Computed values

Within DFT (r2SCAN), KCuSe (space group #194) is found to have a volume of 24 Å^3/atom. Measurements on it find a volume of 24.06 Å³/atom (diffraction).
Within DFT (r2SCAN), ZrOF (space group P4/mmm) is found to have a magnetization M of 0.0 μ_B/atom.
Within r2SCAN+rVV10, HgSnBr$_{2}$F$_{4}$ (space group #119) is found to have a magnetization M of 0.0 μ_B/atom.
Within r2SCAN+rVV10, Rb$_{2}$NiBr$_{6}$ (space group #11) is found to have a volume of 34 Å^3/atom.
Li2ScCu2Al (space group P3m1) (no spin) was studied in DFT-PBE, where its volume equals 16 Å^3/atom.
PrMg$_{3}$Te$_{4}$ (space group #156) was studied in DFT (r2SCAN), where its ΔE$_{f}$ equals -1.2 eV atom⁻¹.
SrGa$_{3}$ (space group #63) was studied in r2SCAN+rVV10, where its volume equals 22 Å^3/atom.
spinel mercury chromium selenide (double counting: following, kelvin: 600) was studied in PBEsol+DMFT at 600 K, where its magnetic-ion share of the DOS at whichever edge of that gap has the smaller share equals 40 %.
AgCuB$_{2}$Se$_{4}$ (space group #82) was studied in HSEsol, where its magnetization M equals 0.0 μ_B/atom.
Within hybrid DFT (HSE06), CsCa(OH)$_{3}$ (space group #1) is found to have a calculated min. direct gap of 6.13 eV.
Within DFT (r2SCAN), GdFeB4 (space group Cmmm) is found to have a maximum local moment m$_{max}$ of 6.96 μB, a spontaneous magnetization of 1.08 T, a spin polarization ratio at the Fermi energy (absolute value) of 11 % and an energy by which FM order is favored over the best competing order of -28 meV per magnetic atom.
VNi$_{2}$ (space group #63) was studied in DFT (r2SCAN), where its bulk elastic modulus equals 227 GPa.
Within r2SCAN+D4, antimony(III) azide (space group #148) is found to have a crystallographic density D$_{x}$ of 2.87 g/cm^3 and a decomposition energy (negative if stable) of 623 meV atom⁻¹.
Within DFT (r2SCAN), CoCr$_{5}$S$_{8}$ (space group #2) is found to have a volume of 16 Å^3/atom.
AuS2I (space group C2/m) was studied in hybrid DFT (HSE06), where its calculated min. direct gap equals 1.62 eV.
Hf$_{6}$Pd$_{7}$Al$_{16}$ (space group #225) was studied in DFT (r2SCAN), where its volume equals 16 Å^3/atom.
Within hybrid DFT (HSE06), AgFe$_{2}$OF$_{5}$ (space group #44) is found to have a magnetization M of 0.0 μ_B/atom.
Within hybrid DFT (HSE06), CsLi$_{3}$Te$_{2}$ (space group #129) is found to have a calculated min. direct gap of 3.06 eV.
MgPt$_{3}$O$_{6}$ (space group #65) was studied in DFT (r2SCAN), where its crystallographic density D$_{x}$ equals 10.46 g/cm^3, its decomposition energy (negative if stable) equals -45 meV atom⁻¹ and its crystal binding energy relative to isolated atoms equals 4.71 eV atom⁻¹.
Within DFT (r2SCAN), VB$_{4}$N$_{4}$ (space group #194) is found to have a maximum local moment m$_{max}$ of 0.89 μB, a spontaneous magnetization of 0.00 T, a spin polarization ratio at the Fermi energy (absolute value) of 0.0 % and an energy by which FM order is favored over the best competing order of -38 meV per magnetic atom.
Rb2Pt3S4 (space group Fmmm) was studied in hybrid DFT (HSE06), where its magnetization M equals 0.0 μ_B/atom.
Gd$_{2}$O$_{2}$IBr (space group #99) was studied in r2SCAN+rVV10, where its ΔE$_{f}$ equals -3.1 eV atom⁻¹.
BaV$_{2}$H$_{6}$ (space group #227) was studied in DFT (r2SCAN), where its ΔE$_{f}$ equals -0.4 eV atom⁻¹.
Within GW (G₀W₀@r2SCAN), zinc-blende magnesium monosulfide is found to have a calculated band-gap energy of 5.6 eV.
HfCrGe (space group #62) was studied in DFT-PBE, where its crystallographic density D$_{x}$ equals 10.31 g/cm^3, its decomposition energy (negative if stable) equals 15 meV atom⁻¹, its crystal binding energy relative to isolated atoms equals 5.19 eV atom⁻¹ and its DOS at E$_{F}$ equals 0.65 per eV per atom.
Within r2SCAN+rVV10, Cs$_{2}$RbAu$_{3}$As$_{2}$ (space group #166) is found to have a crystallographic density D$_{x}$ of 7.12 g/cm^3 and a crystal binding energy relative to isolated atoms of 3.05 eV atom⁻¹.
CsAuO$_{2}$ (space group #229) was studied in DFT (r2SCAN), where its crystallographic density D$_{x}$ equals 7.31 g/cm^3, its decomposition energy (negative if stable) equals 263 meV atom⁻¹ and its crystal binding energy relative to isolated atoms equals 3.08 eV atom⁻¹.
Ti$_{6}$InBi (space group #200) was studied in DFT-PBE, where its volume equals 18 Å^3/atom.
IrVO$_{4}$ (space group #63) was studied in DFT (r2SCAN), where its magnetization M equals 0.0 μ_B/atom.
CaLu$_{2}$O$_{4}$ (space group #63) was studied in DFT-PBEsol, where its high-frequency dielectric constant ε$_{∞}$ equals 4.36, its minimum optical phonon frequency at q = 0 equals 34 cm^-1 and its highest Γ-point phonon frequency including LO–TO splitting equals 615 cm^-1.
Pd$_{2}$AgGa (space group #123) (compare: mixture) was studied in PBEsol against the same mixture, where its formation energy with respect to competing phases (PBEsol) equals 37 meV atom⁻¹.
tribarium silicate (space group #140) was studied in DFT (r2SCAN), where its ΔE$_{f}$ equals -3.2 eV atom⁻¹.